Computed values

| formula | symmetry | system | functional | remark | result | observed |
|---|---|---|---|---|---|---|
| Cu2CdSnSe3Te | Cm | Ni substituting for Cu, 25% Ni | r²SCAN | - | computed maximum gap around the Fermi energy 0.361 eV; computed energy gap between occupied and unoccupied states 0.000 eV | - |
| Mg2Al2Se3Te2 | P-3m1 | - | PBE0 | - | computed maximum gap around the Fermi energy 3.298 eV; computed energy gap between occupied and unoccupied states 3.298 eV | - |
| Ga2In2SeTe3 | P3m1 | - | HSE06+D3(BJ) | - | computed maximum gap around the Fermi energy 0.470 eV; computed energy gap between occupied and unoccupied states 0.470 eV | - |
| BaO3Ti | C2221 | Ca_Ti (site 1 of 2), 1-in-6 replacement | r²SCAN | doubtful | computed maximum gap around the Fermi energy 1.933 eV; computed energy gap between occupied and unoccupied states 0.799 eV | undoped BaO3Ti (P4mm): band gap 3.3 eV |
| ZnTa2O6 | P42/mnm | S substituting for O (site 1 of 2), 4.17% S | HSE | - | computed maximum gap around the Fermi energy 3.437 eV; computed energy gap between occupied and unoccupied states 3.437 eV | undoped ZnTa2O6 (Pbcn): band gap 4.36 eV |
| wurtz-stannite Cu2S4SiZn | - | Ta_Zn, 1-in-4 replacement | HSE | - | computed maximum gap around the Fermi energy 1.341 eV; computed energy gap between occupied and unoccupied states 0.905 eV; total spin moment per cell 1 Bohr magnetons; largest local spin magnetic moment μ_spin 0.563 Bohr magnetons | undoped Cu2S4SiZn (orthorhombic, wurtzite-derived, Pmn21): band gap 3.25 eV |
| Cd3Hg3S5Te | Cm | In_Hg (next to 4 S), 1-in-9 replacement | r²SCAN | - | computed maximum gap around the Fermi energy 0.508 eV; computed energy gap between occupied and unoccupied states 0.000 eV | - |
| BiO6ScSr2 | R-3 | - | GGA-PBEsol | - | computed maximum gap around the Fermi energy 2.205 eV; computed energy gap between occupied and unoccupied states 2.205 eV | - |
| Cd2S5Se2Zn5 | R3m | - | HSE | - | computed maximum gap around the Fermi energy 2.413 eV; computed energy gap between occupied and unoccupied states 2.413 eV | - |
| H6Mg2Ru | Fm-3m | Mg_Ru^{0}, 72 atoms/cell | vdW-DF3-opt1 | - | computed maximum gap around the Fermi energy 2.537 eV; computed energy gap between occupied and unoccupied states 2.537 eV | - |
| WO3 | P4/nmm | - | LAK | - | computed maximum gap around the Fermi energy 1.155 eV; computed energy gap between occupied and unoccupied states 1.155 eV | WO3 (P21/c): band gap 2.7 eV (indirect) |
| Al2Ru | I4/mmm | - | MVS | - | computed maximum gap around the Fermi energy 0.232 eV; computed energy gap between occupied and unoccupied states 0.232 eV | Al2Ru (Fddd): band gap 0.3 eV (polycrystal, 95% dense, Arrhenius fit of resistivity above 500 K) |
| Cu2MnS4Zr | Fmm2 | - | r²SCAN | - | computed maximum gap around the Fermi energy 1.406 eV; computed energy gap between occupied and unoccupied states 1.406 eV | - |
| B-O5Ta2 | - | V_O^{0} (site 3 of 3), 28 atoms/cell | HSE | - | computed maximum gap around the Fermi energy 2.646 eV; computed energy gap between occupied and unoccupied states 1.283 eV | undoped O5Ta2 (phase not stated): band gap 4.0 eV |
| Cr3KO8 | P-1 | V_O^{0} (site 1 of 3), 36 atoms/cell | HSE | - | computed maximum gap around the Fermi energy 2.108 eV; computed energy gap between occupied and unoccupied states 2.108 eV; total spin moment per cell 11 Bohr magnetons; largest local spin magnetic moment μ_spin 2.490 Bohr magnetons | - |
| Cs2K2Sb2Zn | R-3m | V_Sb^{0}, 28 atoms/cell | TASK | doubtful | computed maximum gap around the Fermi energy 0.869 eV | - |